HSE06 predicts that Bi2Te2S in R3m has a calculated min. direct gap of 1.32 eV. Experiment gives Bi2Te2S (R-3m) a band gap of 0.22 eV (polycrystal, from the Seebeck coefficient against temperature).

r2SCAN+rVV10 predicts that ThMgH6 in R-3m has a formation energy of -0.4 eV atom⁻¹.

r2SCAN+rVV10 predicts that Na3TlSe in P4/nmm (no spin) has a formation energy of -0.7 eV atom⁻¹.

r2SCAN+D4 predicts that (H3O)GeCl3 in No. 146 has a net magnetization of 0.0 μB/atom.

r2SCAN+rVV10 gives tetragonal bismuth(III) oxyiodide in No. 129 a pressure coefficient of the mean refractive index of 57.73 10⁻³ per GPa, a largest stress-optical coefficient of 39.82 per TPa, a maximum acousto-optical figure of merit n⁶p²/(ρv³) for longitudinal sound waves of 513 10⁻¹⁵ s³/kg and a max. Brillouin FOM (n⁷p²/ρv) of 1668.3 10⁻⁹ m² s/kg.

HSE06 predicts that RbBrF2 in No. 166 has a calculated band gap of 4.7 eV.

r2SCAN+rVV10 predicts that KGe7As8P3 in No. 26 has a formation energy of -0.1 eV atom⁻¹.

r2SCAN gives Cs3Rh6Bi2As4 in No. 139 a D_calc of 7.45 g cm⁻³, a signed distance to the hull of all other phases (positive above) of 20 meV atom⁻¹, a cohesive energy per atom of 3.97 eV atom⁻¹ and a DOS at the Fermi level of 0.34 per eV per atom.